crystal	space group	system	method	calculated band-gap energy [eV]	measured
Hf₃NbSe₈	P6̄m2	on the lattice of Mo3NbSe8	HSE06+D3(BJ)	0.00	-
Cd₂Hg₂MgTe₅	Imm2	+1.5% biaxial strain in the (001) plane	HSE06	0.98	-
permingeatite (Cu₃SbSe₄)	-	+2% uniaxial strain along [001]	OFR2	0.00	Cu3SbSe4 (I-42m): band gap = 0.29 eV (roughly, a direct gap, at room temperature, by diffuse reflectance, on a polycrystal)
Ga4Se3S	Cm	Cm order with 50% unlike pairs	DD-r2SCANH	2.47	-
V2CrRuN4	P3m1	-	LDA	0.00	-
Cd₆Mg₂S₇Se	P3m1	-	HSE06	2.01	-
In₆SiSr₂	P3̄m1	-	r2SCAN+rVV10+SOC	0.00	-
Au₂CdS₄Si	I4̄2m	-	HSE06	1.03	-
C4H12Br4FeAs	F-43m	+4.5% shear strain between [001] and [110]	rVV10	0.92	-
Cu3RuF7	Cm	-	PBEsol	0.00	-
orthorhombic barium metasilicate	-	+2.4% biaxial strain in the (001) plane, other dimensions held	HSE06	6.16	-
AsB₂Bi	R3m	+1% uniaxial strain along [11-20]	HSE06	0.72	-